α-tungstia (P4/nmm, no. 129) / LDA / theoretical E_g: 0.51 eV; vs experiment: WO3 (P21/c): band gap = 2.6 eV (n-type)
Ta3Nb2C5 (C2/m), -2.4% biaxial strain in the (001) plane / SCAN / theoretical E_g: 0.00 eV
Zr2Ta3N5 (R-3m) / GGA-PBEsol / theoretical E_g: 0.00 eV
B20 GeRu, at 6 GPa / GGA-PBEsol / theoretical E_g: 0.15 eV; vs experiment: GeRu (B20 cubic, P213) at ambient pressure: band gap = 0.15 eV (ceramic, electrical resistivity)
rhombohedral C₅GePb₄ (R3m, no. 160) / LDA / theoretical E_g: 0.00 eV
monoclinic Co₂Ge₄NiPd (Pm, no. 6), keeping the Pt₂PdNiGe₄ lattice / GGA-PBE / theoretical E_g: 0.00 eV
rhombohedral AgCo (R-3m, no. 166), at 9 GPa / GGA-PBE / theoretical E_g: 0.00 eV
B19 TiAu (Pmma) / GGA-PBE / theoretical E_g: 0.00 eV